Computed values

Task: estimate the r2SCAN+U+V (U and V by linear response) result for ferrous chloride (FeCl₂) (space group No. 58) (element: Fe).
Answer: largest moment of an atom by r2SCAN+U+V 3.66 μB

Task: estimate the DFT-r2SCAN result for NiNb4S8 (space group P63/mmc).
Answer: formation energy -1.20 eV per atom

Q: What does optB86b-vdW give for yttrium oxychloride (YOCl) (space group No. 59)?
A: The calculated band gap is 4.99 eV.

Q: What does a test of r2SCAN's magnetic order (no splitting calculated) give for CuVO₂ (space group No. 194)?
A: The mean altermagnetic splitting in HSE06 is 0.000 eV.

Q: What does DFT-PBEsol give for MgTa3C4 (space group R-3m)?
A: The calculated band gap is 0.00 eV.

Q: What does DFT-r2SCAN give for LiEu₂In (space group No. 225)?
A: The net magnetic moment is 0.00 μB per atom.

Task: estimate the r2SCAN+rVV10 result for lithium perrhenate (LiReO₄) (space group No. 148).
Answer: volume 17.1 Å³ per atom
In the lab, LiReO4 (P-1) shows a volume of 14.47 Å³/atom (diffraction).

Task: estimate the r2SCAN+U result for Cu3Fe4ScO12 (space group Im-3).
Answer: shear modulus 94.7 GPa and Young's modulus 247 GPa